DFT results

## tetragonal InY$_2$AlN$_4$ (space group P$\bar{4}$m2), -0.5% uniaxial strain along [100]
HSE06@PBE results
calculated bandgap: 1.20 eV

## tetragonal PbZnTe$_2$ (space group I4/mcm), at 3 GPa
AM05 results
remark: doubtful: so small a gap may close between the k-points
calculated bandgap: 0.05 eV

## rhombohedral NaNbO$_3$ (space group R3m)
GW (G0W0 from PBE) results
calculated bandgap: 3.87 eV
lab value: NaNbO3 (Pbcm): band gap 3.78 eV (295 K, spectroscopic ellipsometry)

## rhombohedral BiSbSTe$_2$ (space group R3m)
PBE0@PBE results
calculated bandgap: 1.13 eV

## cubic LaAs (space group F$\bar{4}$3m)
HSE06 results
calculated bandgap: 2.03 eV

## MoS$_2$, 2D sheet
HSE06@PBE results
calculated bandgap: 2.34 eV

## trigonal Ag$_7$In$_3$ (space group P3m1), -2.25% biaxial strain in the (0001) plane
PBE+D3(BJ) results
calculated bandgap: 0.00 eV

## monoclinic InGa$_3$N$_4$ (space group Pm), -2% uniaxial strain along [010]
HSE06@PBE results
calculated bandgap: 1.88 eV
lab value: In0.25Ga0.75N (alloy, wurtzite, P63mc): band gap 2.71 eV (film, spectroscopic ellipsometry)